Computed values

## MnSe3Th (space group Cmcm, #63)
SevenNet-l3i5 (machine-learned potential) results
remark: not the ground state
bulk modulus: 73 GPa

## GaSeTeTl (space group P4/mbm, #127), (100)-oriented surface, 8.5 Å thick layer
PET-OMat-S (machine-learned potential) results
surface formation energy: 0.10 J m-2

## TiMoN2 (space group P-6m2), (11-20) surface, 7.2 Å film
PBE results
WF: 4.04 eV

## As2Se3, Se-site I (site 1 of 3) in a sheet, x_I = 16.7%
SCAN results
remark: doubtful
IP: 4.56 eV

## GaInP2 (space group Amm2, #38)
PBE results
E_f: -0.32 eV atom⁻¹

## Sb2SeTe2 (space group R3m), sheet, 2 layers
PBE+D3(BJ) results
remark: doubtful
IP: 4.43 eV

## As2O6Sr (space group P-31m, #162), (11-20)-oriented surface, 4.9 Å thick layer
PBE results
electron affinity (EA): 3.54 eV

## Ag2Cl5Na3 (space group Immm, #71), (010)-oriented surface, 5.5 Å thick layer
PBE0+D3(BJ) results
calculated minimum direct band gap: 4.528 eV

## GeHfO4 (space group P2_1/m, #11), (010)-oriented surface, 5.8 Å thick layer
MACE-MPA-0 (machine-learned potential) results
surface formation energy: 0.27 J m-2

## As3Ga4In2P2Sb (space group P1, #1)
r2SCAN results
effective mass of electrons: 0.05 m_e

## GeSn (space group C2/m, #12), (100)-oriented surface, 16.1 Å thick layer
PBE results
WF: 4.19 eV

## MgNi2O3 (space group P-3m1, #164), (10-10)-oriented surface, 5.1 Å thick layer
PBEsol results
WF: 4.77 eV

## W2CoNi (space group Pmmm), (110) surface, 4.3 Å film
AM05 results
WF: 4.45 eV

## rock-salt ClCs, Cl-site Se, 1 out of 16
PBEsol results
unit-cell edge length a: 6.909 Å
mean distance between the dopant and its 6 nearest neighbours: 3.533 Å
volume change per atom: 0.929 %

## Al4CuRu (space group R-3m, #166)
PBE results
N(E) within ~0.2 eV of E_F: 0.373 states/eV per atom

## α-OSn (space group P4/nmm, #129), 2D sheet, 3 layers thick
PBE+D3(BJ) results
⟨d_NN⟩: 2.237 Å
out-of-plane distance between the outermost atoms: 11.91 Å
average layer spacing d_avg: 4.782 Å

## S2Sn (space group Fd-3m, #227)
HSE06@PBE results
calculated minimum direct band gap: 2.093 eV
lab value: S2Sn (P-3m1): smallest direct gap = 2.88 eV (optical measurement)

## As2BIn (space group P3m1, #156), (11-20)-oriented surface, 7.5 Å thick layer
MACE-MPA-0 (machine-learned potential) results
surface formation energy: -0.02 J m-2

## VMo3S8 (space group Pm)
rVV10 results
cell volume per atom: 18.4 A^3/atom

## Cd3S3Se2Zn2 (space group R3m, #160)
PBEsol results
orientationally averaged effective hole mass (harmonic average): 0.246 m_e

## GaAlSb2 (space group P-4m2), (100) surface, 6.5 Å film
PBEsol results
remark: doubtful
WF: 4.75 eV

## CrO4Ta (space group Cmmm, #65), Ta-site Ru, 1 out of 4
PW91 results
remark: doubtful
calculated ε(lowest unoccupied) − ε(highest occupied): 0.000 eV

## MoW5 (space group Cmmm, #65), (010)-oriented surface, 4.5 Å thick layer
LDA results
remark: doubtful: it includes the strain energy of another functional's geometry
surface formation energy: 3.60 J m-2

## WMo6 (space group C2/m), (001) surface, 10.4 Å film
RPBE results
remark: doubtful: it includes the strain energy of another functional's geometry
surface formation energy: 3.08 J m-2

## half-Heusler AuScSn (space group F-43m, #216), (110)-oriented surface, 4.5 Å thick layer
PBEsol results
surface formation energy: 1.31 J m-2

## zinc-blende AlAs (space group F-43m, #216), (110)-oriented surface, 8.1 Å thick layer
PW91 results
IP: 5.41 eV
lab value: AlAs (F-43m): ionisation energy = 6 eV

## TaNbC2 (space group R-3m), neutral Ta vacancy, 28-atom cell, from the pure elements
PBE results
formation enthalpy: 4.10 eV

## InGaN2 (space group Cm), (010) surface, 6.8 Å film
PBE results
⟨d_NN⟩: 1.966 Å
slab thickness between the outermost nuclei: 5.458 Å
smallest interatomic separation: 1.864 Å

## AlInPSb (space group P3m1, #156)
PBE results
softest optical mode frequency at q = 0 (negative if unstable): 48.78 cm⁻¹

## AlCu2GaSe4 (space group I-4, #82), neutral vacancy on the Cu sublattice (site 2 of 2), 40-atom supercell, elemental reference states
PBEsol results
formation enthalpy: 0.38 eV

## Ir2NiSi6 (space group I4/mmm, #139), (100)-oriented surface, 3.9 Å thick layer
r2SCAN results
remark: doubtful
N(E) within ~0.2 eV of E_F: 0.397 states/eV per atom

## Si2TiZr, (100)-oriented film, ≈10-Å-thick layer, indices in the ordered crystal's lattice basis
PBEsol results
N(E) within ~0.2 eV of E_F: 0.579 states/eV per atom